DFT results

1. PdNiSi$_2$ (space group No. 4), (010)-plane biaxial strain: +1%: GGA-PBEsol density of states within about 0.2 eV of the Fermi level 0.341 states/eV per atom
2. GaSb (space group Pm-3m): LDA density of states within about 0.2 eV of the Fermi level 0.517 states/eV per atom
3. NiPt (space group No. 166): LDA density of states within about 0.2 eV of the Fermi level 1.615 states/eV per atom, mean Fermi velocity 3.175 10⁵ m/s, spin polarisation near the Fermi level -51.81 %, largest spin moment on one atom 0.662 μB [experimental value: Ni0.5Pt0.5 (alloy, Fm-3m): ordered moment 0.28 μB (for Ni, magnetic diffuse neutron scattering)]
4. SnGeSe$_4$ (space group No. 10), (100)-plane biaxial strain: +3%: PBE+D3(BJ) density of states within about 0.2 eV of the Fermi level 0.235 states/eV per atom, mean in-plane stress, positive in tension 2.560 GPa
5. HfTe$_2$ (space group No. 164): LDA (VWN)+SOC density of states within about 0.2 eV of the Fermi level 0.319 states/eV per atom, mean Fermi velocity 5.074 10⁵ m/s
6. ScVSi$_2$ (space group No. 51), at 2.5 gigapascals: PW91 density of states within about 0.2 eV of the Fermi level 0.877 states/eV per atom
7. Pt3PdGeSi3 (space group Pm), +2% uniaxial strain along [100], other dimensions held: LDA density of states within about 0.2 eV of the Fermi level 0.240 states/eV per atom, energy relative to the unstrained cell 4.493 meV/atom, uniaxial stress, positive in tension 5.070 GPa
8. CoNiO4, sheet, -2% uniaxial strain along a shortest lattice vector: GGA-PBEsol density of states within about 0.2 eV of the Fermi level 0.436 states/eV per atom, spin polarisation near the Fermi level -95.02 %, largest spin moment on one atom 0.713 μB, energy relative to the unstrained cell 4.108 meV/atom, uniaxial stress, positive in tension -2.859 N/m
9. SnP (space group I4mm), -3% biaxial strain in the (001) plane: GGA-PBEsol density of states within about 0.2 eV of the Fermi level 0.240 states/eV per atom, mean Fermi velocity 13.50 10⁵ m/s
10. AgVTe$_2$ (space group No. 166): SCAN (remark: not the ground state) density of states within about 0.2 eV of the Fermi level 0.686 states/eV per atom, mean Fermi velocity 2.155 10⁵ m/s, spin polarisation near the Fermi level 85.61 %, largest spin moment on one atom 2.285 μB
11. WSnSe$_4$ (space group No. 187), ε$_{biax}$ = +2.4% in the (0001) plane, all other strains zero: GGA-PBE density of states within about 0.2 eV of the Fermi level 0.278 states/eV per atom
12. fluorite-type NiSi$_2$, uniaxial strain ε = -3% along [001]: GGA-PBE density of states within about 0.2 eV of the Fermi level 0.296 states/eV per atom, mean Fermi velocity 6.802 10⁵ m/s, energy relative to the unstrained cell 2.458 meV/atom, uniaxial stress, positive in tension -2.183 GPa
13. MgHfTa$_2$ (space group No. 25), at 8 gigapascals: GGA-PBEsol density of states within about 0.2 eV of the Fermi level 0.909 states/eV per atom
14. Sn$_4$Ge$_3$Si$_3$ (space group No. 160): GGA-PBE density of states within about 0.2 eV of the Fermi level 0.101 states/eV per atom, shear modulus (Hill average) 31.27 GPa, Young's modulus (Hill average) 77.68 GPa, elastic constant C11 94.27 GPa, elastic constant C12 29.18 GPa, elastic constant C13 26.03 GPa
15. L10 PdFe: GGA-PBE density of states within about 0.2 eV of the Fermi level 0.579 states/eV per atom, mean Fermi velocity 5.141 10⁵ m/s, spin polarisation near the Fermi level -55.31 %, largest spin moment on one atom 2.884 μB [experimental value: ordered moment 3.01 μB (for Fe, extrapolated from room temperature to 0 K, by neutron diffraction)]
16. rock-salt TiN (space group Fm-3m): LDA density of states within about 0.2 eV of the Fermi level 0.390 states/eV per atom, mean Fermi velocity 7.492 10⁵ m/s
17. Zr$_2$Ti$_3$N$_5$ (space group No. 71): GGA-PBEsol density of states within about 0.2 eV of the Fermi level 0.371 states/eV per atom
18. TiNbC2 (space group R-3m): GGA-PBE density of states within about 0.2 eV of the Fermi level 0.320 states/eV per atom, mean Fermi velocity 6.074 10⁵ m/s
19. HfNb4N5 (space group Immm), at 4 GPa: GGA-PBE density of states within about 0.2 eV of the Fermi level 0.355 states/eV per atom
20. hexagonal close-packed Y: r²SCAN density of states within about 0.2 eV of the Fermi level 1.869 states/eV per atom, mean Fermi velocity 2.793 10⁵ m/s
21. WC-type CrC (space group No. 187), (0001)-plane biaxial strain: -1%: PW91 density of states within about 0.2 eV of the Fermi level 0.318 states/eV per atom, mean Fermi velocity 3.734 10⁵ m/s, energy relative to the unstrained cell 3.874 meV/atom, mean in-plane stress, positive in tension -7.005 GPa
22. Pt3NiGe2Si2 (space group Pm): SCAN density of states within about 0.2 eV of the Fermi level 0.265 states/eV per atom
23. Cd$_3$B$_2$Si$_3$C$_2$ (space group No. 187): r²SCAN density of states within about 0.2 eV of the Fermi level 0.234 states/eV per atom
24. MoTe$_2$, two-dimensional crystal, uniaxially strained in-plane by -0.75%, normal to a shortest lattice vector: GGA-PBE (remark: doubtful) density of states within about 0.2 eV of the Fermi level 0.202 states/eV per atom
25. SiSn (space group No. 119), at 6 gigapascals: r²SCAN density of states within about 0.2 eV of the Fermi level 0.358 states/eV per atom, mean Fermi velocity 13.21 10⁵ m/s
26. Ag$_3$Sn$_4$ (space group No. 38): MS2 density of states within about 0.2 eV of the Fermi level 0.358 states/eV per atom
27. HfTaTe$_4$, two-dimensional crystal, +2% in-plane biaxial strain: GGA-PBE density of states within about 0.2 eV of the Fermi level 0.514 states/eV per atom, energy relative to the unstrained cell 6.099 meV/atom, mean in-plane stress, positive in tension 1.253 N/m
28. SmLa (space group No. 123): GGA-PBE density of states within about 0.2 eV of the Fermi level 4.173 states/eV per atom, mean Fermi velocity 1.367 10⁵ m/s, spin polarisation near the Fermi level 68.11 %, largest spin moment on one atom 5.739 μB
29. PtPdSi2 (space group Pmc21): LDA (VWN) density of states within about 0.2 eV of the Fermi level 0.276 states/eV per atom
30. Hf$_3$Zr$_2$C$_2$N$_3$ (space group No. 160), ε$_{biax}$ = +1.6% in the (0001) plane, all other strains zero: PW91 density of states within about 0.2 eV of the Fermi level 0.245 states/eV per atom, energy relative to the unstrained cell 11.37 meV/atom, mean in-plane stress, positive in tension 8.855 GPa
31. AgInSSe (space group No. 160): GGA-PBEsol density of states within about 0.2 eV of the Fermi level 0.265 states/eV per atom, mean Fermi velocity 4.071 10⁵ m/s
32. Cd2Sn2S3Te (space group Pmmm), at 4 GPa: WC density of states within about 0.2 eV of the Fermi level 0.193 states/eV per atom